Computed values

compound, space group, system, method, remark, result, expt.
HfAg, "P4/nmm, #129", -, SevenNet-l3i5 (machine-learned potential), -, bulk elastic modulus 114 GPa, -
indium phosphate, "P6_222, #180", -, PBEsol, -, "lowest optical-branch frequency at the BZ center (negative for an imaginary mode) -99.56 cm^-1; mean electronic dielectric constant ε_∞ 2.461; n_avg (long-wavelength limit, mean over directions) 1.569; extraordinary minus ordinary refractive index 0.029", "InPO4 (orthorhombic, Cmcm): refractive index 1.608 (least principal value)"
CdSbTe2Cl, "C2/m, #12", -, MACE-MPA-0 (machine-learned potential), -, G_VRH 8.27 GPa; Young's modulus (Voigt–Reuss–Hill average) 20.93 GPa; polycrystalline Poisson's ratio ν (Hill average) 0.265; longitudinal acoustic velocity (polycrystalline average) 2.252 km/s; aggregate shear-wave velocity V_S 1.273 km/s; Debye temperature from elastic wave velocities 129.9 K, -
LiAgVF6, "P312, #149", -, CHGNet 0.3.0 (machine-learned potential), -, volume 13.0 A^3/atom, -
B7P2AsSb4, "R3m, #160", -, PET-MAD-S 1.6 (machine-learned potential), without LO-TO splitting, highest phonon wavenumber at q = 0 (without LO–TO splitting) 776 cm^-1, -
Mo2GaC, P-6m2, +1.5% shear strain between [1-100] and [11-20], MS0, -, computed energy band gap 0.00 eV, "unstrained Mo2GaC (P63/mmc): band gap 0 eV (a metal, no gap)"
Fe5Ga2Si, I4/mmm, +1.5% biaxial strain in the (001) plane, PBEsol, -, "density of states N(E) averaged over approximately E_F ± 0.2 eV 0.762 states/eV per atom; electron spin polarization in an energy window around E_F 47.55 %; largest local magnetic moment (spin contribution) 2.149 μB; E_MCA (positive: easy axis, negative: easy plane) 0.045 meV per atom; MAE density (easy axis if positive) 0.655 MJ/m³; orbital moment of the most magnetic element 0.001 μB", -
PtNiCu2Al6, P3m1, -, PBEsol, -, formation enthalpy -0.51 eV/atom, -
ZrW2TaSi4, "C2/m, #12", -, PBEsol, -, density 10.05 g cm⁻³; mean distance to the closest neighbouring atom 2.529 Å; lattice parameter a 8.313 Å; b lattice parameter 4.376 Å; c 6.914 Å; conventional unit-cell parameter β 98.74 °, -
Ag2B2S3Se, "P1, #1", "P1 ordering, 42% unlike pairs", r²SCAN, -, formation enthalpy -0.28 eV/atom, -
BaCr2O5, Pmmn, +4.5% uniaxial strain along [001], HSE06, doubtful: the result may have an error that comes from the set-up or the analysis, largest local magnetic moment (spin contribution) 1.642 μB, -
RbCN, "Pmmn, #59", -, r²SCAN, -, directionally averaged hole effective mass (harmonic mean) 3.679 mₑ; G_VRH 4.52 GPa; Young's modulus (Voigt–Reuss–Hill average) 12.33 GPa; polycrystalline Poisson's ratio ν (Hill average) 0.363; longitudinal acoustic velocity (polycrystalline average) 2.996 km/s, -
In6AlSb6As, "R3m, #160", at a pressure of 2 GPa, MACE-MPA-0 (machine-learned potential), -, volume 32.8 A^3/atom, -
Y3FeMg5, "P-62m, #189", -, SevenNet-l3i5 (machine-learned potential), not the ground state; doubtful: it relaxed to a cell whose proportions differ from the given one's by over 8%, C44 24.82 GPa; polycrystalline Poisson's ratio ν (Hill average) 0.332; longitudinal acoustic velocity (polycrystalline average) 4.495 km/s; aggregate shear-wave velocity V_S 2.256 km/s; Debye temperature from elastic wave velocities 260.8 K, -
Rh5Cu3, "Cmmm, #65", -, r²SCAN, -, volume 13.1 A^3/atom, -
Te2SbAsCl2, "Cm, #8", -, HSE06+D3(BJ), -, bulk elastic modulus 30 GPa, -
BaSrZr2O6, "Pmma, #51", "Pmma ordering, 33% unlike pairs", rigid-ion Morse (force field), -, configurational energy (Imm2 ordering taken as zero) -1.132 meV per atom, -
Rb3TaSeTe3, "R3m, #160", -, MVS, -, directionally averaged hole effective mass (harmonic mean) 0.868 mₑ, -
C5FeO5, C2/c, +1% biaxial strain in the (001) plane, r2SCAN+D3(BJ), -, volume 15.2 A^3/atom, unstrained C5FeO5 (C2/c): volume 16.01 Å³/atom (diffraction)
TiS2O6, "P-3m1, #164", -, r2SCAN+D3(BJ), -, directionally averaged hole effective mass (harmonic mean) 1.358 mₑ; median photon energy hν for optical transitions 5.185 eV, -
MnFe2, "Fmmm, #69", -0.8% (001) biaxial strain, PBEsol, -, net spin moment 1.63 μB per atom, -
CuAlSiTe4, "I-4, #82", -, PET-OMAD-S (machine-learned potential), -, volume 28.6 A^3/atom, -
Pb4CdTe5, "C2/m, #12", -, GFN1-xTB (tight binding), -, volume 30.0 A^3/atom, -
VPb2, "Fddd, #70", -, SevenNet-l3i5 (machine-learned potential), -, lowest optical-branch frequency at the BZ center (negative for an imaginary mode) 41.51 cm^-1, -